DFT results

| Formula | Symmetry | Case | Theory | Remark | Result | observed |
|---|---|---|---|---|---|---|
| WMo | Cmmm | +1.5% biaxial strain in the (010) plane | DFT-PBE | - | longest distance from W to its first shell of neighbours 2.787 Å; strain normal to the (010) plane -1.335 % | - |
| Pd3Ni3GeSi2 | P-6 | -3% biaxial strain in the (0001) plane | revTPSS | - | density of states within about 0.2 eV of the Fermi level 0.270 states/eV per atom; mean in-plane stress, positive in tension -5.076 GPa | - |
| LaMnRuSi2 | I-4m2 | -1.5% uniaxial strain along [100] | DFT (LDA) | - | density of states within about 0.2 eV of the Fermi level 0.693 states/eV per atom; spin polarisation near the Fermi level -23.68 %; largest spin moment on one atom 2.279 μB | - |
| Pb4SnSe5 | I4/mmm | - | PET-MAD-S 1.6 (machine-learned potential) | - | energy of formation -0.6 eV/atom | - |
| PdPt2NiSi4 | Pm | at 2 GPa | DFT (LDA) | - | volume 14 Å³/atom | - |
| SiGe3 | P-6m2 | - | PET-OMat-S (machine-learned potential) | - | energy of formation 0.0 eV/atom | - |
| Cs2CuNbSe4 | Fddd | +1.5% uniaxial strain along [001] | DFT-PBEsol | - | volume 33 Å³/atom | unstrained Cs2CuNbSe4 (Fddd): volume = 33.39 Å³/atom (293 K, diffraction) |
| NaLaTi2O6 | P4/mmm | - | DFT-r2SCAN | - | volume 12 Å³/atom | - |
| C | - | free-standing 2D crystal, +2% uniaxial strain in its plane, at right angles to a shortest lattice vector | GFN1-xTB (tight binding) | without LO-TO splitting | top optical phonon 1465 cm-1 | - |
| Sn2PbSi | P-4m2 | - | DFT-PBEsol | - | energy of formation 0.2 eV/atom | - |
| Hf3Nb4C3N4 | Cm | - | SevenNet-l3i5 (machine-learned potential) | without LO-TO splitting | top optical phonon 648 cm-1 | - |
| Ta | Im-3m | +4.5% biaxial strain in the (110) plane, other dimensions held | optB88-vdW | - | density of states within about 0.2 eV of the Fermi level 1.552 states/eV per atom; mean Fermi velocity 5.184 10⁵ m/s; energy relative to the unstrained cell 88.92 meV/atom; mean in-plane stress, positive in tension 15.36 GPa | - |
| Hf3Nb2Mo3N8 | Pm | -1.5% uniaxial strain along [100] | DFT-PBEsol | - | lattice constant a 4.979 Å; lattice constant b 2.959 Å; lattice constant c 11.51 Å; density 10.97 g/cm³; mean distance to the nearest neighbour 2.193 Å; shortest distance from Hf to its first shell of neighbours 2.208 Å | - |
| Sn2Ge2SSe3 | Pm | - | optB88-vdW | - | mean electron mass 0.30 m_e | - |
| SnPb2Si3Ge6 | P31m | -0.8% biaxial strain in the (0001) plane | DFT-r2SCAN | - | energy relative to the unstrained cell 1.551 meV/atom; mean in-plane stress, positive in tension -1.215 GPa | - |
| Ta5V2C6Si | R3m | +3% biaxial strain in the (0001) plane | DFT-r2SCAN | doubtful | energy relative to the unstrained cell 32.11 meV/atom | - |